Simulation summary

Within HSE06, a neutral missing O atom (VO) (3-fold site) in monoclinic LiCoPO<sub>4</sub> (space group C2/c, #15) (supercell size: 42 atoms) is found to have a calculated width of the largest electronic gap close to E<sub>F</sub> of 3.793 eV, a calculated energy separation between the highest filled and lowest empty states of 3.793 eV, a net spin magnetic moment per cell of 18 μ_B and a maximum local spin moment of 2.712 μ_B. In experiments on undoped LiCoPO4 (Pnma), the optical gap is 4.6 eV (powder, main absorption edge in diffuse reflectance).

Within DD-r2SCANH, trigonal Cd<sub>3</sub>HgZn<sub>2</sub>S<sub>6</sub> (space group P3m1, #156) is found to have a calculated width of the largest electronic gap close to E<sub>F</sub> of 2.243 eV and a calculated energy separation between the highest filled and lowest empty states of 2.243 eV.